First-principles data

At the DFT-r2SCAN level, ZnGa2GeN4 (No. 25) shows a computed smallest direct gap of 0.894 eV. As measured, ZnGa2GeN4 (alloy, P63mc) has a band gap of 3.02 eV.
At the DFT-HSE06 level, Nb2MoO8 (No. 1) (biaxially strained by +1.6% in the (001) plane) shows a computed smallest direct gap of 3.954 eV.
According to DFT-r2SCAN, BAl2N3 (No. 9) (biaxially strained by -2% in the (100) plane) has a computed smallest direct gap of 3.937 eV.
At the HSE12s level, Ag2ZnGeTe4 (No. 121) (remark: doubtful) shows a computed smallest direct gap of 0.458 eV.
At the TM level, galena (PbS) (No. 225) (ε_[110] = +3%, uniaxial) shows a computed smallest direct gap of 0.363 eV. In the lab, unstrained PbS (rocksalt, Fm-3m) shows a smallest direct gap of 0.41 eV (300 K, direct).
According to GW (G0W0@PBE), CsRbHCl (No. 160) has a computed smallest direct gap of 5.734 eV.
According to HISS+SOC, Sn2GeSi5 (P3m1) (-0.8% biaxial strain in the (0001) plane) (remark: doubtful) has a computed smallest direct gap of 0.516 eV.
At the DFT-r2SCAN level, B4PAsSb2 (Amm2) (+0.75% biaxial strain in the (010) plane) shows a computed smallest direct gap of 0.837 eV.